{"formula": "Sr2LaSbO6", "sg": "#14", "xc": "r²SCAN", "largest phonon frequency in the Brillouin zone [cm^-1]": 699, "first moment of the normalized phonon density of states [cm^-1]": 293, "Debye temperature from the mean phonon frequency [K]": 562, "largest phonon band gap [cm^-1]": 65, "vibrational zero-point energy [meV atom⁻¹]": 54.5, "specific heat capacity at constant volume cV (T = 298 K) [kJ/(kg K)]": 0.386}
{"formula": "BaNb2Xe5F22", "sg": "Fmmm", "xc": "r²SCAN", "εs": 6.4}
{"formula": "AlTi4N3 MAX phase", "xc": "r²SCAN", "linear thermal expansion coefficient αa at 300 K [×10⁻⁶ K⁻¹]": 7.3, "coefficient of linear thermal expansion (CLTE) parallel to b at 300 K [×10⁻⁶ K⁻¹]": 7.3, "linear thermal expansion coefficient along the c axis at 300 K [×10⁻⁶ K⁻¹]": 7.0, "experiment": "linear thermal expansion coefficient 8.3 10⁻⁶/K (powder, in the basal plane, 298 to 1073 K, high-temperature X-ray diffraction), linear thermal expansion coefficient 8.3 10⁻⁶/K (along c, high-temperature diffraction)"}
{"formula": "Sr2ZnAsP", "sg": "#36", "xc": "r2SCAN+rVV10 and r2SCAN", "stiffness matrix element C44 [GPa]": 25.0, "stiffness matrix element C55 [GPa]": 41.7, "stiffness matrix element C66 [GPa]": 40.9}